crystal & space group & case & method & remark & result & lab value \\
\hline
LiSr$_{2}$AuO$_{4}$ & P4/mmm & - & DFT (PBEsol) & without LO-TO splitting & maximum zone-center phonon frequency (no LO-TO splitting) 626 cm⁻¹ & - \\
Zr$_{3}$N$_{2}$ & R$\bar{3}$m & - & SCAN+rVV10 & - & mean atomic volume 14.5 Å³ per atom & - \\
Si$_{4}$GeSn$_{3}$ & P2 & [001] axis strained uniaxially by +2.4% & DFT (r2SCAN) & - & lattice parameter a 5.827 Å; lattice parameter b 5.885 Å; lattice constant c 6.020 Å; density 4.353 g/cm3; mean nearest-neighbour (NN) spacing 2.498 Å; minimum distance from Sn to its nearest neighbors 2.590 Å & - \\
LaAgGa$_{2}$ & R$\bar{3}$m & - & hybrid DFT (HSE06) & - & density of states within about 0.2 eV of the Fermi energy 0.378 states/eV per atom; mean Fermi speed 6.855 10⁵ m/s; modulus of rigidity (Hill average) 37.36 GPa; E$_{Hill}$ 94.98 GPa; elastic modulus C$_{11}$ 136.6 GPa; elastic modulus C$_{12}$ 48.47 GPa & - \\
Cs2MgPbS4 & I-42m & - & DD-r2SCANH & - & theoretical smallest valence-to-conduction band gap at the same k-point 3.393 eV & - \\
Rb$_{2}$FCl & R$\bar{3}$m & - & hybrid DFT (HSE06) & - & theoretical bandgap energy 6.22 eV & - \\
Cd$_{2}$HgZnSe$_{4}$ & I$\bar{4}$ & - & MACE-MPA-0 (machine-learned potential) & - & S-wave velocity of the polycrystalline material 1.598 km s⁻¹; Debye temperature from elastic constants 174.7 K & - \\
A15 Cr$_{3}$Ir & - & - & SevenNet-0 (machine-learned potential) & - & min. optical phonon freq. at Γ (imag. as negative) 78.64 cm⁻¹ & - \\
HfRh2Fe & P4/mmm & - & MACE-MPA-0 (machine-learned potential) & not the ground state & mean atomic volume 15.1 Å³ per atom & - \\
stannite-type copper cadmium tin selenide & - & - & PBEsol+D3(BJ) & - & theoretical bandgap energy 0.00 eV & band gap = 0.96 eV \\
Ba$_{4}$As$_{2}$ClBr & P2/m & in the Sr$_{4}$As$_{2}$ClBr lattice & DFT (r2SCAN) & - & theoretical smallest valence-to-conduction band gap at the same k-point 0.938 eV & - \\
MgLu2IrO6 & R-3 & on the lattice of MgLu2CoO6 & PBEsol+U & - & net magnetic moment μ 0.06 μ_B/atom & - \\
Mg2Zn3Se3Te2 & Cm & - & DFT (r2SCAN) & - & enthalpy of formation -0.93 eV atom⁻¹ & - \\
La$_{2}$NiO$_{2}$ & I4/mmm & - & DFT (r2SCAN) & doubtful: the cell's symmetry or starting geometry may have kept it from a lower structure; without LO-TO splitting & maximum zone-center phonon frequency (no LO-TO splitting) 292 cm⁻¹ & - \\
MgPbZnSnTe$_{4}$ & P2/m & - & PET-MAD-S 1.6 (machine-learned potential) & - & min. optical phonon freq. at Γ (imag. as negative) -32.64 cm⁻¹ & - \\
CsKNa2Te2 & P4mm & -1.2% biaxial strain in the (110) plane & PET-OMat-S (machine-learned potential) & - & mean atomic volume 38.4 Å³ per atom & - \\
TiRuW$_{2}$N$_{4}$ & Amm2 & - & AM05 & - & mean atomic volume 9.8 Å³ per atom & - \\
InGa$_{2}$Al$_{3}$P$_{6}$ & P3m1 & - & DFT (LDA) & - & m$_{h}$* (harmonic average over directions) 0.352 mₑ & - \\
Cd$_{2}$BN$_{2}$Cl & C2/c & - & DFT (LDA) & - & m$_{h}$* (harmonic average over directions) 0.991 mₑ & - \\
In$_{4}$AlP$_{4}$As & Imm2 & -1.5% biaxial strain parallel to (010) & hybrid DFT (HSE06) & - & min. optical phonon freq. at Γ (imag. as negative) 53.50 cm⁻¹ & - \\
PbSn$_{2}$ZnSe$_{4}$ & Cm & - & DFT (PBEsol) & doubtful & ⟨ε$_{∞}$⟩ 16.18; directionally averaged long-wavelength refractive index 4.023 & - \\
AuCuIn2Te4 & I-42m & - & DFT (PBEsol) & - & mean atomic volume 31.0 Å³ per atom & - \\
magnesium wolframate (MgWO$_{4}$) & Cmcm & - & DFT (PBEsol) & - & directionally averaged long-wavelength refractive index 1.807 & MgWO4 (P2/c): refractive index = 2.0478 (at 633 nm, middle principal value, prism coupler) \\
Nb$_{2}$Mo$_{4}$IrGa & Pm & - & DFT (PBEsol) & doubtful & electron-phonon coupling parameter 1.085; electron mean free path λ (300 K) 1.089 nm & - \\
KHCl2 & I4/mcm & - & SevenNet-0 (machine-learned potential) & - & enthalpy of formation -1.31 eV atom⁻¹ & - \\
BaBeAsH & P3m1 & - & DFT (PBEsol) & - & elastic modulus C$_{33}$ 98.14 GPa; elastic modulus C$_{44}$ 50.93 GPa; isotropic Poisson ratio (VRH) 0.197; longitudinal wave velocity of the polycrystalline aggregate 4.794 km s⁻¹; S-wave velocity of the polycrystalline material 2.944 km s⁻¹; Debye temperature from elastic constants 370.1 K & - \\
full-Heusler MgPd$_{2}$Sb & - & - & DFT (r2SCAN) & - & mean atomic volume 17.1 Å³ per atom & - \\
MoAu$_{6}$Al & P4/mmm & - & HISS & not the ground state & theoretical bandgap energy 0.00 eV & - \\
TaNi$_{6}$Sn & P4/mmm & +1% biaxial strain parallel to (110) & PET-OMat-S (machine-learned potential) & - & E$_{strain}$ 2.614 meV per atom; average in-plane normal stress (+ tensile, − compressive) 3.271 GPa & - \\
RuWCN & Amm2 & - & DFT (r2SCAN) & - & mean atomic volume 10.4 Å³ per atom & - \\
Zr$_{2}$Mo$_{3}$N$_{5}$ & P$\bar{6}$m2 & - & PET-MAD-S 1.6 (machine-learned potential) & - & elastic modulus C$_{44}$ 99.96 GPa; isotropic Poisson ratio (VRH) 0.275; longitudinal wave velocity of the polycrystalline aggregate 7.186 km s⁻¹; S-wave velocity of the polycrystalline material 4.002 km s⁻¹; Debye temperature from elastic constants 597.2 K & - \\
Sr$_{2}$ScSbO$_{6}$ & I4/m & - & HISS+SOC & - & theoretical smallest valence-to-conduction band gap at the same k-point 6.664 eV & - \\